Computed values

In4Sn2TeS (#82) by PET-MAD-S 1.6 (machine-learned potential) → lowest zone-center optical phonon frequency (negative if imaginary) 39.24 cm-1
CuAlGaS3Br (Cm) by PET-MAD-S 1.6 (machine-learned potential) → mean atomic volume 21.5 Å^3/atom
Cs2CaI3Cl (#71) by DFT-PBEsol (remark: doubtful) → direction-averaged hole mass m_h (harmonic mean) 1.419 m₀
Cu3Au-type NbIr3, +3% uniaxial strain along [110] by PET-MAD-S 1.6 (machine-learned potential) → mean atomic volume 15.1 Å^3/atom [experimental value: unstrained NbIr3 (Pm-3m): volume 14.75 Å³/atom (diffraction)]
zinc(II) selenide (#194) by DFT-PBEsol → mean density of states in a window of roughly ±0.2 eV centred on E_F 0.157 states/eV per atom, average v_F 3.542 10⁵ m/s
Zr3S2Se4 (#164), +1% biaxial strain in the (0001) plane by r²SCAN+rVV10 → energy relative to the unstrained structure 2.242 meV/atom, avg. in-plane stress (+ = tension) 1.431 GPa
HfSnPt2Se8 (#10) by MACE-MPA-0+D3(BJ) (machine-learned potential) → mean atomic volume 22.9 Å^3/atom
TaNbCo3Cu (#160), +3% biaxial strain in the (0001) plane by DFT-PBEsol → mean density of states in a window of roughly ±0.2 eV centred on E_F 1.131 states/eV per atom, energy relative to the unstrained structure 29.48 meV/atom, avg. in-plane stress (+ = tension) 12.09 GPa